Simulation summary

crystal & symmetry & case & method & remark & result & lab value \\
\hline
CaI₂ & Pnnm & - & PBE0 & - & calculated band-gap energy 5.27 eV & CaI2 (P-3m1): band gap 6.0 eV \\
Al₂GaInN₄ & Pm & +1.5% shear strain between [001] and [010] & HSE06@PBE & - & calculated band-gap energy 2.73 eV & - \\
GaBNP & P6̄m2 & -1.2% biaxial strain in the (0001) plane & PBE+D4 & - & calculated smallest direct gap 0.381 eV & - \\
Sr₂Br₃I & P6̄m2 & +2.25% biaxial strain in the (10-10) plane & PBEsol & - & CBM effective mass 0.41 mₑ & - \\
wurtzite ZnSe & P63mc & -1.2% biaxial strain in the (10-10) plane & r2SCAN & - & calculated smallest direct gap 1.797 eV & unstrained ZnSe (wurtzite, P63mc): band gap 2.8 eV \\
Ga₅As₃Sb₂ & Imm2 & - & SevenNet-0 (machine-learned potential) & - & volume per atom 26.0 Å3/atom & - \\
Sn₆Ru₄Gd & I4̄2m & - & PBE+U & - & calculated gap between occupied and unoccupied bands at the sampled k-points (may overestimate the band gap, reported as 0 below 0.1 eV) 0.00 eV & - \\
LiInS2 & P3m1 & - & PBEsol & without LO-TO splitting & top zone-centre optical mode 421 1/cm & LiInS2 (Pna21): highest zone-centre phonon 400.4 cm⁻¹ (single crystal, polarized infrared reflectivity fit) \\
V₃TaO₈ & Amm2 & -1% uniaxial strain along [010] & PBEsol & - & magnetization M 0.33 μB/atom & - \\
ZrHfCo₄Si₄ & C2/m & - & PBE+rVV10L & - & density of states N(E) averaged over approximately EF ± 0.2 eV 0.520 states/eV per atom & - \\
PbCdAsCl & P3m1 & at 3 GPa & rev-vdW-DF2 & - & density of states N(E) averaged over approximately EF ± 0.2 eV 0.201 states/eV per atom & - \\
ferroelectric NbLiO₃ & - & - & rSCAN & - & calculated band-gap energy 3.94 eV & optical gap 3.8 eV (optical absorption) \\